First-principles data

Hf4PtPd (P4/mmm) | HSE | lowest zone-centre optic mode frequency (negative when imaginary): 54.90 1/cm
MgHg2Cl6 (C2/m) | PET-OMat-S+D3(BJ) (machine-learned potential) | bulk modulus B: 21 GPa
C38-type MnAlGe | HSE (remark: doubtful) | average volume per atom: 16.6 A^3/atom; vs experiment: volume 15.15 Å³/atom (diffraction)
Co2NiAl (P4/mmm), -3% uniaxial strain along [110] | HSE (remark: without LO-TO splitting) | top zone-centre optical mode: 364 1/cm